1. HgAu2ZnGa in P3m1, trigonal: DFT (r2SCAN) (remark: without LO-TO splitting) highest-frequency Γ mode without LO–TO splitting 164 cm^-1
2. PbS2 in Pnnm, orthorhombic: DFT (r2SCAN) (remark: without LO-TO splitting) highest-frequency Γ mode without LO–TO splitting 492 cm^-1
3. HfZr4 in Immm, +2% biaxial strain in the (010) plane, other dimensions held: hybrid DFT (HSE06) (remark: without LO-TO splitting) highest-frequency Γ mode without LO–TO splitting 175 cm^-1
4. CsPbBr3 in R-3c, rhombohedral, -1.5% biaxial strain in the (0001) plane: hybrid DFT (HSE06) (remark: without LO-TO splitting) highest-frequency Γ mode without LO–TO splitting 157 cm^-1
5. YScAl4 in F-43m, cubic: MACE-MPA-0 (machine-learned potential) (remark: without LO-TO splitting) highest-frequency Γ mode without LO–TO splitting 374 cm^-1
6. Ba2InO3Br in P4/nmm, tetragonal, -2% biaxial strain in the (001) plane: r²SCAN+D3(BJ) (remark: without LO-TO splitting) highest-frequency Γ mode without LO–TO splitting 582 cm^-1
7. Hf2Si in I4/mcm, tetragonal: PET-OMAD-S (machine-learned potential) (remark: without LO-TO splitting) highest-frequency Γ mode without LO–TO splitting 330 cm^-1
8. 3R-WS2 in R3m, rhombohedral, +6.75% shear strain between [11-20] and [0001]: vdW-DF-cx (remark: without LO-TO splitting) highest-frequency Γ mode without LO–TO splitting 432 cm^-1 [experiment: unstrained WS2 (P63/mmc): highest zone-centre phonon = 438.3 cm⁻¹ (powder, 300 K, infrared reflectance)]
9. Ba2LaNbO6 in C2/m, monoclinic: DFT-PBEsol (remark: without LO-TO splitting) highest-frequency Γ mode without LO–TO splitting 752 cm^-1
10. K2PdF3Cl in Amm2, orthorhombic: PET-MAD-S 1.6 (machine-learned potential) (remark: without LO-TO splitting) highest-frequency Γ mode without LO–TO splitting 506 cm^-1
11. NbAs in I4_1md, tetragonal, +1.2% biaxial strain in the (100) plane: DFT (r2SCAN) (remark: without LO-TO splitting) highest-frequency Γ mode without LO–TO splitting 264 cm^-1 [experiment: NbAs (I41md): highest zone-centre phonon = 268 cm⁻¹ (at room temperature, by Raman spectroscopy, on a single crystal)]
12. BaO2 in Immm, orthorhombic: DFT-PBEsol (remark: without LO-TO splitting) highest-frequency Γ mode without LO–TO splitting 883 cm^-1 [experiment: BaO2 (I4/mmm): highest zone-centre phonon = 843 cm⁻¹ (powder, Raman)]
13. Mn3Pt2 in P4/mmm, tetragonal, -1% uniaxial strain along [100]: PET-OMat-S (machine-learned potential) (remark: not the ground state; without LO-TO splitting) highest-frequency Γ mode without LO–TO splitting 244 cm^-1
14. ScNaF4 in P4/mmm, tetragonal: DFT (r2SCAN) (remark: without LO-TO splitting) highest-frequency Γ mode without LO–TO splitting 466 cm^-1
15. TiTe2 in P6_3mc, hexagonal, +4.5% biaxial strain in the (0001) plane: r²SCAN+D3(BJ) (remark: without LO-TO splitting) highest-frequency Γ mode without LO–TO splitting 253 cm^-1
16. LiZnAsO4 in I-4, tetragonal, on the lattice of LiZnPO4: DFT-PBEsol (remark: without LO-TO splitting) highest-frequency Γ mode without LO–TO splitting 811 cm^-1
17. ordered Cs0.5RbNa1.5P in R-3m, rhombohedral: DFT (r2SCAN) (remark: without LO-TO splitting) highest-frequency Γ mode without LO–TO splitting 309 cm^-1
18. Sr2YScNi4Zn2 in C222, on the lattice of Sr2YScPt4Zn2: PET-OMat-S (machine-learned potential) (remark: without LO-TO splitting) highest-frequency Γ mode without LO–TO splitting 184 cm^-1
19. ScCu3Ga2O6 in P-3m1, trigonal: DFT-PBEsol (remark: without LO-TO splitting) highest-frequency Γ mode without LO–TO splitting 744 cm^-1
20. ordered InP0.8As0.2 in I-4m2, tetragonal: GFN1-xTB (tight binding) (remark: without LO-TO splitting) highest-frequency Γ mode without LO–TO splitting 353 cm^-1
21. Ta2TiV2N5 in P3m1, trigonal: DFT-PBEsol (remark: without LO-TO splitting) highest-frequency Γ mode without LO–TO splitting 657 cm^-1
22. CdInPTe in R3m, rhombohedral: DFT-PBEsol (remark: without LO-TO splitting) highest-frequency Γ mode without LO–TO splitting 288 cm^-1
23. ordered GaP0.2As0.8 in I-4m2, tetragonal, -1.6% biaxial strain in the (001) plane: hybrid DFT (HSE06) (remark: without LO-TO splitting) highest-frequency Γ mode without LO–TO splitting 371 cm^-1
24. InYO2 in P63/mmc: SevenNet-0 (machine-learned potential) (remark: doubtful: it relaxed to a cell whose proportions differ from the given one's by over 8%; without LO-TO splitting) highest-frequency Γ mode without LO–TO splitting 595 cm^-1
25. ordered In0.6Al0.4P0.4As0.6 in R3m, rhombohedral: DFT-PBEsol (remark: without LO-TO splitting) highest-frequency Γ mode without LO–TO splitting 377 cm^-1
26. ilmenite NiTiO3 in R-3, rhombohedral, -1.5% uniaxial strain along [0001]: DFT (r2SCAN) (remark: not the ground state; without LO-TO splitting) highest-frequency Γ mode without LO–TO splitting 697 cm^-1 [experiment: unstrained NiTiO3 (R-3): highest zone-centre phonon = 705 cm⁻¹ (powder, Raman spectroscopy)]
27. LaNi2Al3 in P6/mmm: DFT-PBEsol (remark: without LO-TO splitting) highest-frequency Γ mode without LO–TO splitting 431 cm^-1
28. SrO2 in Cmcm, orthorhombic, -1% uniaxial strain along [100]: DFT-PBEsol (remark: without LO-TO splitting) highest-frequency Γ mode without LO–TO splitting 899 cm^-1 [experiment: unstrained SrO2 (I4/mmm): highest zone-centre phonon = 865 cm⁻¹ (powder, Raman)]
29. CsBrF2 in Pnnm, orthorhombic, at 8 GPa: DFT (r2SCAN) (remark: without LO-TO splitting) highest-frequency Γ mode without LO–TO splitting 456 cm^-1
30. Sr2SbSnP in P2_1/m, monoclinic: DFT (r2SCAN) (remark: without LO-TO splitting) highest-frequency Γ mode without LO–TO splitting 292 cm^-1
31. InNiF6 in R-3, rhombohedral, +3% uniaxial strain along [0001], other dimensions held: DFT-PBEsol (remark: doubtful; without LO-TO splitting) highest-frequency Γ mode without LO–TO splitting 563 cm^-1
32. KB2AsO6 in R-3, rhombohedral: SevenNet-l3i5 (machine-learned potential) (remark: without LO-TO splitting) highest-frequency Γ mode without LO–TO splitting 1171 cm^-1